First-principles data

formula; symmetry; case; functional; remark; V/N [Å³/atom]; expt.
C5H8F4N2O; C2/c; (001)-plane biaxial strain: +0.75%; r²SCAN+rVV10; -; 8.5; unstrained C5H8F4N2O (C2/c): volume 9.04 Å³/atom (93 K, diffraction)
D022 niobium trialuminide; -; -; LAK; -; 16.0; -
magnesium mercury cadmium telluride (MgHg2Cd2Te5); R3m; -; DFT (r2SCAN); -; 35.1; -
Br3I3P2; P-6; pressurized to 3 GPa; rev-vdW-DF2; -; 28.5; -
Al7As4Sb3; R3; +2.4% axial strain in the [0001] direction; MACE-MPA-0 (machine-learned potential); -; 26.1; -
intermetallic Fe5Pt4Ni; Pmmm; (001)-plane biaxial strain: +2.4%; DFT (PBEsol); -; 13.4; -
Cu3Pb; Pmmn; -; EAM (force field); -; 15.6; -
hafnium titanium rhodium silicide (Hf3TiRh4Si4); P-1; -; DFT (r2SCAN); -; 15.3; -
germanium carbide; P3m1; pressurized to 10 GPa; DFT (r2SCAN); -; 11.4; -
mercuric sulfide; R3m; -; DFT (r2SCAN); -; 26.2; HgS (F-43m): volume 25.05 Å³/atom (diffraction)
strontium magnesium rhenium oxide (Sr2MgReO6); I4/m; -; DFT (r2SCAN); -; 12.3; Sr2MgReO6 (I4/mmm): volume 12.30 Å³/atom (diffraction)
magnesium palladium phosphide (Mg2Pd5P2); P4/mmm; -; MS-B86bl; -; 15.3; -
AlAsIn2N2; P3m1; -; DFT (PBEsol); -; 17.4; -
AlGeSb; P-3m1; -; BLYP; -; 30.4; -
CH4N2Se; P4/nmm; -; HSE06+D3(BJ); -; 11.8; -
In3GaTe2S2; F222; at 1.5 GPa; DFT (r2SCAN); -; 27.5; -
TiPtGeSi; Pmn21; -; DFT (LDA); -; 14.9; -
germanium monoselenide; P6_3/mmc; pressurized to 0.5 GPa; DFT (PBEsol); -; 21.7; GeSe (Pnma) at ambient pressure: volume 22.91 Å³/atom (diffraction)
hafnium titanium telluride (HfTiTe4); P2/c; -; rVV10; -; 29.7; -
intermetallic Hf8NiPd; P4/mmm; -1% axial strain in the [110] direction; DFT (r2SCAN); -; 20.0; -
lanthanum trihydride; P6_3/mmc; -; PBEsol+D3(BJ); -; 11.5; -
Hg2SiTe4; I-42m; -; DFT (r2SCAN); -; 34.7; -
iron tin silicide (Fe6SnSi); P4/mmm; spin polarization neglected; r²SCAN-L; -; 11.5; -
Hf3TaS2Te5Se; Pm; -; r²SCAN+D3(BJ); -; 27.3; -
hafnium telluride (HfTe); P4/nmm; (001)-plane biaxial strain: +1.2%; DFT (LDA); -; 22.9; -
manganese germanide (Mn3Ge); P6_3/mmc; pressurized to 12 GPa; SOGGA; -; 10.9; -
UNiSn2; P4/nmm; -; DFT (r2SCAN); "not the ground state; doubtful"; 22.1; -
Ag3PSe4; Pmn2_1; (100)-plane biaxial strain: +1.6%; DFT (r2SCAN); -; 24.8; -
Mg2Pb3GeSn2Te8; C2/m; -; DFT (r2SCAN); -; 31.3; -
tin platinum molybdenum sulfide (SnPt2MoS8); P2/m; -; rev-vdW-DF2; -; 19.6; -
lithium gold antimonide (Li2AuSb); F-43m; -; DFT (PBEsol); -; 17.2; volume 16.71 Å³/atom (diffraction)
GaMn4Nb4Ni4Tl3; P-43m; -; HISS; "not the ground state; doubtful"; 16.4; -